{"formula": "ordered ZnS0.25Se0.5Te0.25", "sg": "I-42m, #121", "case": "ε_[001] = -2%, uniaxial", "xc": "HSE06", "calculated minimum direct band gap [eV]": 2.305, "energy relative to the unstrained structure [meV/atom]": 1.559, "uniaxial normal stress (compression negative) [GPa]": -0.941}
{"formula": "La-Au-Sn compound LaAu4Sn", "sg": "P6/mmm, #191", "xc": "PET-OMat-S (machine-learned potential)", "bulk modulus K [GPa]": 83}
{"formula": "Fr2PIBr4", "sg": "I4mm, #107", "xc": "PET-MAD-S 1.6 (machine-learned potential)", "arithmetic mean of the Voigt and Reuss shear moduli [GPa]": 5.88, "isotropic Young's modulus in the Voigt–Reuss–Hill (VRH) scheme [GPa]": 15.38, "elastic stiffness constant C11 [GPa]": 18.20, "elastic stiffness constant C12 [GPa]": 9.13, "elastic stiffness constant C13 [GPa]": 11.79, "elastic stiffness constant C33 [GPa]": 18.39}
{"formula": "SrMg2AuAg", "sg": "Fmm2", "xc": "SCAN+rVV10", "calculated bandgap [eV]": 0.00}
{"formula": "CaCuGa2Si (calcium copper gallium silicide)", "sg": "Imm2, #44", "xc": "rSCAN", "electronic DOS in a window of about ±0.2 eV centered on the Fermi energy [states/eV per atom]": 0.194}
{"formula": "YAlO3 (yttrium aluminum oxide)", "sg": "Imma, #74", "xc": "r²SCAN", "maximum first-shell bond length around yttrium [Å]": 2.340}
{"formula": "Sr2TiSnO6 (strontium titanium tin oxide)", "sg": "C2/m, #12", "xc": "rigid-ion Morse (force field)", "remark": "doubtful", "atomic volume [A^3/atom]": 12.7}
{"formula": "B3 AlAs", "case": "pressure: 6 GPa", "xc": "PBE0@PBE", "calculated bandgap [eV]": 2.62, "experimental value": "AlAs (F-43m) at ambient pressure: band gap 2.16 eV"}
{"formula": "Ga6P2AsSb3", "sg": "P3m1, #156", "xc": "PET-MAD-S 1.6 (machine-learned potential)", "arithmetic mean of the Voigt and Reuss shear moduli [GPa]": 36.75, "isotropic Young's modulus in the Voigt–Reuss–Hill (VRH) scheme [GPa]": 91.42, "elastic stiffness constant C11 [GPa]": 111.6, "elastic stiffness constant C12 [GPa]": 34.70, "elastic stiffness constant C13 [GPa]": 28.86, "elastic stiffness constant C33 [GPa]": 127.6}
{"formula": "bcc V", "case": "ε_[111] = +0.75%, uniaxial", "xc": "TASK", "calculated bandgap [eV]": 0.00, "experimental value": "unstrained V (Im-3m): band gap 0 eV (a metal, no gap)"}
{"formula": "SrCaTi2SnO8", "sg": "Cm", "xc": "rigid-ion Morse (force field)", "lowest zone-center optical phonon frequency (negative if imaginary) [cm-1]": 85.16}
{"formula": "PtGaGe", "sg": "F-43m", "xc": "HSE06", "lowest zone-center optical phonon frequency (negative if imaginary) [cm-1]": 160.6}
{"formula": "Ta-Cu compound TaCu2", "sg": "I4/mmm, #139", "xc": "PBEsol", "elastic stiffness constant C13 [GPa]": 167.6, "elastic stiffness constant C33 [GPa]": 204.2, "elastic stiffness constant C44 [GPa]": 116.1, "polarization-averaged intraband plasma energy [eV]": 7.292, "Drude ħω_p (ab-plane component) [eV]": 7.826, "bare c-axis plasma frequency ω_p,c [eV]": 6.085}
{"formula": "NaCa2SbO", "sg": "P4/mmm", "xc": "SOGGA", "elastic stiffness constant C13 [GPa]": 24.54, "elastic stiffness constant C33 [GPa]": 110.6, "elastic stiffness constant C44 [GPa]": 44.08, "ν_VRH": 0.186, "longitudinal wave velocity of the polycrystalline aggregate [km/s]": 5.531, "shear sound speed (polycrystalline) [km/s]": 3.434}
{"formula": "BaRh2Cu", "sg": "R-3m", "xc": "rev-vdW-DF2", "electronic DOS in a window of about ±0.2 eV centered on the Fermi energy [states/eV per atom]": 1.045, "Fermi velocity averaged over the Fermi surface [10⁵ m/s]": 1.784}
{"formula": "InGa3N4", "sg": "Amm2", "case": "+1% biaxial strain in the (001) plane", "xc": "GFN1-xTB (tight binding)", "energy relative to the unstrained structure [meV/atom]": 1.144, "half-trace of the in-plane stress tensor (compression negative) [GPa]": 1.282}
{"formula": "YZnAsS", "sg": "R-3m, #166", "xc": "HLE17", "electron band mass [m0]": 0.17}
{"formula": "Pt", "sg": "Cmcm", "xc": "PBEsol", "remark": "without LO-TO splitting", "ω_max(Γ) [cm-1]": 181}
{"formula": "YInSSe", "sg": "R3m, #160", "xc": "PBEsol", "ρ [g/cm3]": 5.004, "average nearest-neighbor distance [Å]": 2.838, "cell length a [Å]": 3.990, "c lattice constant [Å]": 22.73, "mean Y-site bond distance (CN = 6) [Å]": 2.785}
{"formula": "Sr-Ca-Au compound Sr2CaAu", "sg": "P4mm, #99", "xc": "MS-B86bl", "remark": "doubtful", "Fermi velocity averaged over the Fermi surface [10⁵ m/s]": 3.527}
{"formula": "CrB-type YSi", "sg": "Cmcm, #63", "case": "+1.5% equibiaxial strain in (100)", "xc": "r²SCAN", "remark": "without LO-TO splitting", "ω_max(Γ) [cm-1]": 315}
{"formula": "W3TiSe4Te4", "sg": "Pmm2, #25", "xc": "rVV10", "atomic volume [A^3/atom]": 24.5}
{"formula": "YTlSe2 (yttrium thallium selenide)", "sg": "P6_3/mmc, #194", "case": "+2% equibiaxial strain in (0001)", "xc": "TASK", "calculated bandgap [eV]": 2.46}
{"formula": "wurtzite MgSe", "sg": "P6_3mc, #186", "case": "(10-10)-plane biaxial strain: +2.4%, cell clamped out of plane", "xc": "evGW0@PBEsol", "calculated bandgap [eV]": 4.04, "experimental value": "unstrained MgSe (zinc blende, F-43m): band gap 4.05 eV (300 K)"}
{"formula": "MnSi2", "sg": "Fm-3m", "xc": "PBEsol", "lowest zone-center optical phonon frequency (negative if imaginary) [cm-1]": 301.4}
{"formula": "Sc2TiInN (scandium titanium indium nitride)", "sg": "P4/mmm, #123", "xc": "LDA", "calculated bandgap [eV]": 0.00}
{"formula": "NiLi7", "sg": "Fm-3m", "xc": "LDA", "formation energy [eV per atom]": 0.09}
{"formula": "CaMg5Se6", "sg": "Cm", "xc": "PBEsol", "static dielectric constant κ": 7.2}
{"formula": "α-B", "xc": "PET-OMat-S (machine-learned potential)", "remark": "without LO-TO splitting", "ω_max(Γ) [cm-1]": 1198}
{"formula": "CoGeN2", "sg": "P6_3/mmc, #194", "xc": "HSE06", "formation energy [eV per atom]": 0.61}
{"formula": "Hf2ZrRh", "sg": "P4/mmm", "case": "+0.8% uniaxial strain along [110]", "xc": "PET-MAD-S 1.6 (machine-learned potential)", "atomic volume [A^3/atom]": 19.9}
{"formula": "cubic ZnTe", "case": "ε_[111] = +1%, uniaxial", "xc": "CAM-B3LYP", "calculated bandgap [eV]": 4.68, "experimental value": "unstrained ZnTe (F-43m): band gap 2.39 eV (2 K)"}